DFT results

crystal	symmetry	system	experiment	method	remark	result
Hf10MnSb5	I422	-	-	DFT-PBE	-	lattice constant a 11.02 Å; lattice constant c 5.559 Å
rhombohedral Al$_5$YN$_6$	R32	lattice fixed to that of ScAl$_5$N$_6$	-	LAK	-	calculated smallest direct gap 3.522 eV
hexagonal GaAs	P6$_3$/mmc	-	GaAs (F-43m): shear modulus 46.6 GPa, Young's modulus 119 GPa (single crystal), Poisson's ratio 0.24, longitudinal speed of sound 5.09 km/s (298 K), transverse speed of sound 3.35 km/s (300 K)	GFN1-xTB (tight binding)	-	shear modulus (Hill average) 15.54 GPa; Young's modulus (Hill average) 43.20 GPa; energy relative to the zinc blende structure 256.0 meV/atom; Poisson's ratio (Hill average) 0.390; longitudinal speed of sound in a polycrystal 3.765 km/s; transverse speed of sound in a polycrystal 1.601 km/s
tetragonal TiCaO$_3$	-	+0.75% [100] uniaxial strain	unstrained TiCaO3 (I4/mcm): volume 11.76 Å³/atom (298 K, diffraction)	DFT-PBE	-	volume 11.5 Å³ per atom
rhombohedral PdPtRb$_4$	R$\bar{3}$m	-	-	DFT-PBE	doubtful: it includes the strain energy of another functional's geometry	formation energy 0.04 eV per atom
CoBr2	-	sheet	-	DFT-PBEsol	-	work function 5.69 eV
trigonal AlCo$_3$	P$\bar{3}$m1	-	-	DFT-PBE	not the ground state; doubtful	density of states within about 0.2 eV of the Fermi level 1.093 states/eV per atom
orthorhombic Pd$_2$Pt$_4$Si$_3$	Amm2	sheared by +3.38% between the [010] and [100] axes	-	DFT-PBE	-	mean distance to the nearest neighbour 2.450 Å; shortest distance from Si to its first shell of neighbours 2.392 Å; longest distance from Si to its first shell of neighbours 2.928 Å
tetragonal TaTiO$_4$	P$\bar{4}$2$_1$m	under biaxial strain of -1.5% in the (001) plane	-	DFT (LDA)	-	magnetic moment 0.16 μB per atom
tetragonal GeO$_2$	I4$_1$/amd	-	GeO2 (P42/mnm): volume 9.20 Å³/atom (diffraction)	DFT-PBEsol	-	volume 10.5 Å³ per atom
trigonal Ni$_3$Fe$_2$	P$\bar{3}$m1	-	-	DFT-PBE	-	formation energy 0.02 eV per atom
tetragonal In$_6$MoTa	P4/mmm	-	-	DFT-PBE	-	volume 21.0 Å³ per atom